Sc2Te2Se [I-4m2]
functional: SevenNet-0 (machine-learned potential)
atomic volume: 30.4 A^3/atom

Zr4Cr2C3N3 [P4mm], spins ferromagnetic
functional: DFT-PBE
atomic volume: 11.6 A^3/atom

SnGe8Si [Cm]
functional: GFN1-xTB (tight binding)
atomic volume: 24.7 A^3/atom

TaNb7C4N4 [C2], +2.4% biaxial strain in the (001) plane
functional: DFT-PBEsol
atomic volume: 11.3 A^3/atom

PbZnSSe [P3m1]
functional: DFT-PBEsol
atomic volume: 26.9 A^3/atom

double perovskite Ba2CaOsO6, at 3 GPa
functional: PET-OMat-S (machine-learned potential)
atomic volume: 14.7 A^3/atom
experiment: Ba2CaOsO6 (Fm-3m) at ambient pressure: volume = 14.60 Å³/atom (diffraction)

Al4B3P7 [Cm], -0.5% biaxial strain in the (001) plane
functional: DFT-PBE
atomic volume: 16.4 A^3/atom

LiAgNb2O6 [R3]
functional: DFT-PBE
atomic volume: 12.7 A^3/atom